* CrSBr, sheet, +2.4% uniaxial strain in its plane, at right angles to a shortest lattice vector, other dimensions held: PBEsol+U largest local spin magnetic moment μ_spin 3.055 μB
* cobalt gallium germanide Co4GaGe3 in Pmc21, at 3 GPa: PBE lattice parameter a 3.780 Å, length of lattice vector b 11.13 Å, c 4.954 Å, density ρ 8.335 g/cm3, mean NN distance 2.382 Å, minimum distance from Ga to its nearest neighbors 2.391 Å
* In3Al2GaSe6, sheet, on the lattice of In3Al2GaS6: LDA (remark: doubtful) conduction band minimum below the vacuum level 4.36 eV
* ordered Ta0.25Nb0.75C in P-6m2, +1.6% biaxial strain in the (0001) plane: PBE mean in-plane stress σ∥ (positive = tensile) 7.952 GPa
* Pd-Ag-Li compound Pd2AgLi in Fm-3m: PBE (remark: doubtful) N(E) within ~0.2 eV of EF 0.351 states/eV per atom
* barium zirconium tin oxide Ba2ZrSnO6 in P4/mmm, +1% uniaxial strain along [100], other dimensions held: PBEsol electron band mass 0.31 m_0
* ordered SnSe1.25Te0.75 in P3m1: PBE+D3(BJ) density ρ 6.348 g/cm3, mean NN distance 2.855 Å, lattice parameter a 3.911 Å, c 24.74 Å, avg. NN distance at the Sn site (6 neighbors) 2.967 Å
* cubic caesium lead triiodide, at 4 GPa: LDA calculated lowest direct bandgap 0.365 eV
* Al2NP in P-4m2: PET-OMAD-S (machine-learned potential) VRH shear modulus G 65.36 GPa, polycrystalline Young's modulus (Hill) 166.6 GPa, second-order elastic constant C11 229.5 GPa, second-order elastic constant C12 44.30 GPa, second-order elastic constant C13 95.63 GPa, second-order elastic constant C33 176.0 GPa
* hafnium nickel silicide HfNi2Si2 in I4/mmm, +3% biaxial strain in the (100) plane: PET-MAD-S 1.6 (machine-learned potential) ΔE vs. the undeformed cell 18.21 meV atom⁻¹, mean in-plane stress σ∥ (positive = tensile) 6.811 GPa
* LiGd2Ge2Si in Pnnm: PBE+U net spin moment 2.45 μB per atom
* MgBa2Cl4I2 in I4/mmm, at 1 GPa: PBEsol dilatation ΔV/V -4.093 %
* EuB2C2 in P42/mmc: PBE+U formation energy -0.18 eV/atom
* pyrochlore Mn2Y2O7: r2SCAN largest local spin magnetic moment μ_spin 2.970 μB
* strontium scandium niobium oxide Sr2ScNbO6 in P4/mmm: PBE VRH shear modulus G 84.72 GPa, polycrystalline Young's modulus (Hill) 213.5 GPa, second-order elastic constant C11 308.8 GPa, second-order elastic constant C12 77.69 GPa, second-order elastic constant C13 72.30 GPa
* titanium aluminum carbide TiAlC2 in P4/mmm: LDA N(E) within ~0.2 eV of EF 0.517 states/eV per atom, mean carrier speed at the Fermi energy 4.260 10⁵ m/s
* TaSi5C6 in P3m1: r2SCAN+rVV10 formation energy -0.21 eV/atom
* Co3Ni4Cu in P4mm: EAM (force field) VRH shear modulus G 73.90 GPa, polycrystalline Young's modulus (Hill) 193.7 GPa, second-order elastic constant C11 297.8 GPa, second-order elastic constant C12 73.02 GPa, second-order elastic constant C13 142.9 GPa, second-order elastic constant C33 220.8 GPa
* ordered Mg0.25Zn0.75O in P3m1, -1% uniaxial strain along [0001]: PBEsol calculated VBM–CBM gap 1.13 eV; vs measured: Mg0.25Zn0.75O (alloy, P63mc): band gap = 3.83 eV (film, optical absorption)
* Fe6LuGe3Si3 in P-6m2, +2.4% uniaxial strain along [0001]: PBEsol (remark: doubtful) ΔE vs. the undeformed cell 6.376 meV atom⁻¹
* HfSSe in P21/m, +1.6% uniaxial strain along [001]: LDA calculated lowest direct bandgap 0.546 eV
* Ni2GaAl in P4/mmm, +1% biaxial strain in the (110) plane: PBE N(E) within ~0.2 eV of EF 0.430 states/eV per atom, mean carrier speed at the Fermi energy 6.816 10⁵ m/s, ΔE vs. the undeformed cell 1.119 meV atom⁻¹, mean in-plane stress σ∥ (positive = tensile) 1.361 GPa
* SnZrSe2Te2 in P2/m, on the lattice of ZrPtSe2Te2: PBE+D3(BJ) N(E) within ~0.2 eV of EF 0.410 states/eV per atom
* Fe-Co-Pt compound Fe2Co3Pt3 in P-4m2: EAM (force field) atomic volume 12.4 Å3/atom
* Pt-Al compound Pt2Al3 in P-3m1, -1.6% biaxial strain in the (0001) plane: PBEsol lattice strain Δd/d0 of the (0001) planes 1.331 %
* tungsten aluminum nitride WAl3N2 in Imm2: PBE atomic volume 11.6 Å3/atom
* ordered Sn0.5Si0.5C in P3m1: PBEsol bulk modulus K 169 GPa
* LiBaF3 in Pm-3m: AM05 atomic volume 12.7 Å3/atom
* cobalt ruthenium silicide CoRuSi4 in P4/mmm: AM05 DOS at EF 0.413 states/eV per atom
* strontium hafnium oxide Sr2HfO4 in I4/mmm, on the lattice of Sr2TiO4: r2SCAN mean NN distance 2.101 Å, avg. NN distance at the Hf site (6 neighbors) 1.992 Å
* GeScInSe4 in I-4m2, +2% biaxial strain in the (001) plane: PBEsol lattice strain Δd/d0 of the (001) planes -0.888 %
* Pt2HfSeTe5 in P3m1: LDA (remark: doubtful: it includes the strain energy of another functional's geometry) formation energy -0.57 eV/atom